DFT-PBEsol predicts that VAl2 in Cmmm has an electronic density of states near the Fermi level (within about 0.2 eV) of 0.700 states/eV per atom, a polycrystalline shear modulus in the Voigt-Reuss-Hill approximation of 81.38 GPa, an E_Hill of 202.3 GPa, a Drude plasma energy ħω_p averaged over directions of 3.764 eV, a mean ρ0 × λ over crystal directions of 11.58 10⁻¹⁶ Ω m² and a ν (Hill average) of 0.243. DFT-PBEsol predicts that Li2CuBiS4 in I-42m has an electronic density of states near the Fermi level (within about 0.4 eV) of 0.396 states/eV per atom, a polycrystalline shear modulus in the Voigt-Reuss-Hill approximation of 13.19 GPa, an E_Hill of 35.86 GPa, an elastic tensor component C11 of 57.72 GPa, an elastic tensor component C12 of 47.13 GPa and an elastic tensor component C13 of 33.12 GPa. SevenNet-0 (machine-learned potential) predicts that InGeAlTe3 in P3m1 has a lowest zone-center optical phonon frequency (negative if imaginary) of 36.83 cm-1. SOGGA gives ThCr2Si2-type SrCo2Si2 (+0.5% biaxial strain in the (001) plane) a mean atomic volume of 16 Å^3/atom. WC predicts that SiGe in P3m1 has a calculated bandgap of 0.4 eV. When Si0.5Ge0.5 (alloy, amorphous) is measured, the optical gap is 1.45 eV (film, hydrogenated a-Si,Ge:H, about 50 at.% Ge, glow discharge, Tauc plot). HSE06+BSE gives NaN3 (sodium azide) in I4/mcm a binding energy E_bind of the lowest momentum-direct exciton of 2.256 eV and a refractive index at 589 nm including excitonic effects of 1.876. Experiment gives NaN3 (R-3m) a refractive index of 1.38 (in the basal plane). hybrid DFT (HSE06) gives AgBiSnS4 in Imma a calculated bandgap of 0.8 eV. DFT-PBEsol gives Hf2Zr2CN3 in P4mm an electronic density of states near the Fermi level (within about 0.2 eV) of 0.291 states/eV per atom, a polycrystalline shear modulus in the Voigt-Reuss-Hill approximation of 174.5 GPa, an E_Hill of 429.7 GPa, an elastic tensor component C11 of 486.9 GPa, an elastic tensor component C12 of 202.6 GPa and an elastic tensor component C13 of 109.0 GPa. DFT-PBEsol predicts that Sn5Ge4Si in Imm2 has a calculated bandgap of 0.0 eV. DFT (r2SCAN) gives FeNi2Te4 in C2/m a mean atomic volume of 20 Å^3/atom. DFT (r2SCAN) gives InSnSb in P3m1 (-1.5% uniaxial strain along [0001]) an electronic density of states near the Fermi level (within about 0.2 eV) of 0.370 states/eV per atom. DFT (r2SCAN) predicts that rhombohedral nickel carbide (+2.4% biaxial strain in the (0001) plane) (remark: without LO-TO splitting) has a top zone-centre optical mode of 677 cm-1. DFT (r2SCAN) gives NaSc2BiO6 in R3 (at 8 GPa) a lowest zone-center optical phonon frequency (negative if imaginary) of 163.4 cm-1. PBE0-1/3 gives uzonite (tetraarsenic pentasulfide) (at 4 GPa) a calculated minimum vertical band gap of 3.651 eV. r²SCAN+SOC predicts that Y3Zn2 in Cmmm has an electronic density of states near the Fermi level (within about 0.2 eV) of 1.190 states/eV per atom. DFT (r2SCAN) predicts that α-titanium (-0.5% uniaxial strain along [11-20]) has a lowest zone-center optical phonon frequency (negative if imaginary) of 146.1 cm-1. hybrid DFT (HSE06) predicts that Y2CuAu in Fm-3m has an electronic density of states near the Fermi level (within about 0.2 eV) of 0.430 states/eV per atom and an average Fermi velocity of 5.606 10⁵ m/s. DFT (r2SCAN) gives Ba2Te2SeS3 in Fmm2 (remark: doubtful: the cell and its end members may not have kept one structure) a mixing energy relative to BaTeSe2 and BaTeS2 in the P4mm structure of 7.533 meV per atom. EV93 gives Au2SnS2Se in Cmc21 an electron effective mass of 0.55 mₑ. MEAM (force field) gives L12 FePd3 in Pm-3m (+4.5% biaxial strain in the (110) plane, other dimensions held) a lowest zone-center optical phonon frequency (negative if imaginary) of 88.64 cm-1. DFT-PBEsol predicts that LiCu2VSe4 in P-42m (remark: doubtful) has an electron effective mass of 2.40 mₑ. DFT-PBEsol predicts that vacancy-ordered double perovskite cesium chloroplatinate in Fm-3m (at 2 GPa) (remark: without LO-TO splitting) has a top zone-centre optical mode of 340 cm-1. Experiment gives Cs2PtCl6 (Fm-3m) at ambient pressure a highest zone-centre phonon of 335 cm⁻¹ (powder, Raman). BEEF-vdW predicts that TaHfSi2P2 in P4mm has an E_f of -0.7 eV per atom. PET-OMAD-S (machine-learned potential) gives Mg3GeC2N6 in C2/m a Γ-point frequency of the computational cell's topmost phonon branch of 2040 cm-1. r²SCAN+D3(BJ) gives 1T-SnSe2 in P-3m1 (+2% uniaxial strain along [0001]) (remark: without LO-TO splitting) a top zone-centre optical mode of 252 cm-1. DFT-PBEsol predicts that Sn3As2SeS5 in P1 has a mean atomic volume of 25 Å^3/atom. DFT (r2SCAN) predicts that BaZnPt2O6 in Amm2 has an E_f of -1.2 eV per atom. hybrid DFT (HSE06) gives InGaAl4N4P2 in Cm a HV (empirical estimate) of 10.36 GPa, an isotropic aggregate VP of 7.593 km/s, a polycrystalline shear wave velocity of 4.165 km/s and a Debye characteristic temperature from elastic data of 568.8 K. TM predicts that Hf2GaAl3 in R-3m has an electronic density of states near the Fermi level (within about 0.2 eV) of 0.339 states/eV per atom. DFT (r2SCAN) predicts that InAl3As4 in P-43m (-1.6% uniaxial strain along [001]) has a ΔE vs. the undeformed cell of 1.383 meV per atom and a uniaxial stress (tension positive) of -1.118 GPa. DFT-PBEsol predicts that Rb2SeCl4IBr in I4mm has a Γ-point frequency of the computational cell's topmost phonon branch of 263.5 cm-1. DFT (r2SCAN) predicts that zinc-blende CdSe in F-43m has an isotropic average of the lattice thermal conductivity tensor at 300 K of 9.079 W/(m K) and a lattice thermal conductivity (κxx + κyy + κzz)/3 at 300 K with one isotope per element of 9.401 W/(m K). In the lab, CdSe (P63mc) shows a thermal conductivity of 9 W/(m K) (295 K).